We ran r2SCAN on Pt$_{5}$Fe$_{3}$Mn$_{2}$ in P4/mmm, no. 123 (remark: not the ground state) and found that its volume per atom is 14.3 Å^3/atom.
When divanadium carbide in Pnma, no. 62 is calculated with PBEsol, the volume per atom is 10.7 Å^3/atom. In experiments on V2C (Pbcn), the volume is 10.99 Å³/atom (diffraction).